DFT results

Within DFT-r2SCAN, C3H9Br2IS (C2/c) (at 2 GPa) is found to have a calculated E_gap of 2.60 eV.

Co3MoSi2 (P4/mmm, no. 123) was studied in DFT-r2SCAN, where its formation enthalpy equals -0.30 eV/atom.

Zr2CuAsP (P3m1) (at 5 GPa) was studied in DFT-r2SCAN, where its DOS near EF (about ±0.2 eV) equals 0.469 states/eV per atom.

Within r²SCAN+SOC, Ti3HfN2 (P4mm, no. 99) (+2.25% [001] uniaxial strain) is found to have a DOS near EF (about ±0.2 eV) of 0.451 states/eV per atom, a strain energy per atom of 4.507 meV/atom and a stress along the uniaxial loading direction (positive for tension) of 4.740 GPa.

Within rVV10, C13H12N2O2 (P-1, no. 2) is found to have a frequency of the lowest Γ-point optical mode (negative values denote imaginary frequencies) of 47.21 1/cm.

Within DFT-PBEsol, HfV3CN3 (P4/mmm, no. 123) (same cell size and shape as Ti3HfCN3) is found to have a DOS near EF (about ±0.2 eV) of 0.837 states/eV per atom, a spin polarization ratio near the Fermi energy of 2.70 % and a maximum local spin moment of 0.925 Bohr magnetons.

Within DFT-HSE06, Al5P2As3 (I-4m2, no. 119) is found to have a calculated minimum direct band gap of 2.271 eV and a median optical transition energy of 5.554 eV.

Sn2AuNi3 (P6/mmm, no. 191) (33% unlike-species pairs, P6/mmm ordering) was studied in DFT-HSE06 (remark: doubtful), where its DOS near EF (about ±0.4 eV) equals 0.345 states/eV per atom.

Within SevenNet-0 (machine-learned potential), AgCuNi12Pd2 (Cmmm, no. 65) is found to have a frequency of the lowest Γ-point optical mode (negative values denote imaginary frequencies) of 37.12 1/cm.

HfCdN2 (I4_1/amd, no. 141) was studied in DFT-r2SCAN, where its calculated minimum direct band gap equals 2.096 eV.

Within DFT-r2SCAN, Zn4HgS3Se2 (I-4m2, no. 119) is found to have a calculated minimum direct band gap of 1.262 eV.

BaZr4O9 (Pmmn) was studied in rigid-ion Morse (force field), where its VRH shear modulus G equals 46.10 GPa, its modulus of elasticity (Hill average) equals 123.4 GPa, its νH equals 0.339, its speed of sound (longitudinal, polycrystalline) equals 6.202 km s⁻¹, its polycrystalline shear wave velocity equals 3.061 km s⁻¹ and its Debye temperature derived from elastic moduli equals 409.7 K.

Pd2CoNiSb8 (P-1) (+0.75% biaxial strain in the (001) plane) was studied in DFT-PBEsol, where its V/N equals 21.3 Å³/atom.

Au2NiMg3 (P4/mmm, no. 123) was studied in PET-OMat-S (machine-learned potential), where its formation enthalpy equals -0.45 eV/atom.

GaFe6Ge (P-6m2, no. 187) ((0001) plane strained biaxially by -1%) was studied in PET-OMat-S (machine-learned potential), where its V/N equals 11.9 Å³/atom.

Within SevenNet-0 (machine-learned potential), KCNTe (Pbcm, no. 57) is found to have a formation enthalpy of -0.23 eV/atom.

Sn2PdAuNi8 (P3m1, no. 156) was studied in DFT (LDA), where its DOS near EF (about ±0.4 eV) equals 1.158 states/eV per atom.

MgCd2SSe2 (Cmc21) was studied in DFT-r2SCAN (remark: doubtful: it includes the strain energy of another functional's geometry), where its formation enthalpy equals -1.03 eV/atom.

NaHTe (P2_1/m, no. 11) was studied in BEEF-vdW, where its formation enthalpy equals -0.36 eV/atom.

C3H20N4O10 (Fmm2, no. 42) was studied in rVV10, where its V/N equals 8.0 Å³/atom. When it is measured, the volume is 8.10 Å³/atom (diffraction).

CdI2-type HfSe2 (+1.5% [0001] uniaxial strain) was studied in vdW-DF2, where its V/N equals 28.5 Å³/atom.

Within vdW-DF-C09, SbGaSeTe2 (R3m) is found to have a frequency of the lowest Γ-point optical mode (negative values denote imaginary frequencies) of 45.46 1/cm.

BiScPb2O6 (Fm-3m, no. 225) (same cell size and shape as Ba2ScBiO6) was studied in RS-DDH, where its calculated minimum direct band gap equals 3.361 eV.

SrAu4Sb4 (I4/m) was studied in DFT-PBEsol, where its V/N equals 27.0 Å³/atom.

Ca2SrN2 (P-3m1, no. 164) was studied in PET-MAD-S 1.6 (machine-learned potential), where its frequency of the lowest Γ-point optical mode (negative values denote imaginary frequencies) equals 99.07 1/cm.

Within DFT-PBEsol, Sr8Ir4Fe3Co (R3m) is found to have a calculated E_gap of 0.00 eV.

Zn2Ru4VNb (P4/mmm, no. 123) (+1% [110] uniaxial strain) was studied in optPBE-vdW, where its V/N equals 14.4 Å³/atom.

Within DFT (LDA), ZnCdCs2F6 (P4/mmm, no. 123) (33% unlike-species pairs, P4/mmm ordering) (remark: doubtful: it includes the strain energy of another functional's geometry) is found to have a configurational energy (Fm-3m ordering taken as zero) of 16.34 meV/atom.

Sn3Rh5 (Cmmm, no. 65) ((001) plane strained biaxially by -1.2%) was studied in PET-MAD-S 1.6 (machine-learned potential), where its V/N equals 15.8 Å³/atom.

Within vdW-DF3-opt1, Pt3TcO6 (Cmmm, no. 65) is found to have a V/N of 11.3 Å³/atom.

Zr2Hf3N5 (C2/m, no. 12) was studied in PET-OMAD-S (machine-learned potential), where its VRH shear modulus G equals 145.7 GPa, its modulus of elasticity (Hill average) equals 367.3 GPa, its νH equals 0.261, its speed of sound (longitudinal, polycrystalline) equals 6.298 km s⁻¹, its polycrystalline shear wave velocity equals 3.584 km s⁻¹ and its Debye temperature derived from elastic moduli equals 524.9 K.

ScYO3 (Pnma, no. 62) was studied in DFT-r2SCAN, where its strong-absorption onset (α = 10 μm⁻¹) equals 5.442 eV, its reflectance at 589 nm equals 12.90 %, its optical constant n at 589 nm equals 2.121, its imaginary part of the refractive index at 589 nm equals 0.000 and its optical constant n at 193 nm equals 2.854.